First-principles data

Within Stillinger-Weber (force field), monoclinic ordered Cd0.75Zn0.25S (Pm) is found to have an atomic volume of 23.5 Å³/atom. frohbergite (iron ditelluride) was studied in PBEsol, where its atomic volume equals 21.0 Å³/atom. As measured, it has a volume of 21.44 Å³/atom (diffraction). Within MACE-MPA-0 (machine-learned potential), rhombohedral ordered Ga0.25Al0.75P0.75As0.25 (R3m) (uniaxially strained by +1.2% along [0001]) is found to have an atomic volume of 21.5 Å³/atom. Within PBEsol, tetragonal Sn2LaKO6 (P4/mmm) (P4/mmm starting geometry) is found to have an atomic volume of 13.4 Å³/atom. CoAl (C2/m) (spins ferromagnetic) was studied in PBE, where its atomic volume equals 12.2 Å³/atom. rhombohedral Pd4Fe (R-3m) was studied in PBE, where its atomic volume equals 14.8 Å³/atom. orthorhombic TiPbO2S (Pmm2) (P = 6 GPa) was studied in LAK, where its atomic volume equals 15.7 Å³/atom. Within PET-OMat-S (machine-learned potential), InGa2AlSb4 (Pmm2) (at 4 GPa) is found to have an atomic volume of 29.3 Å³/atom.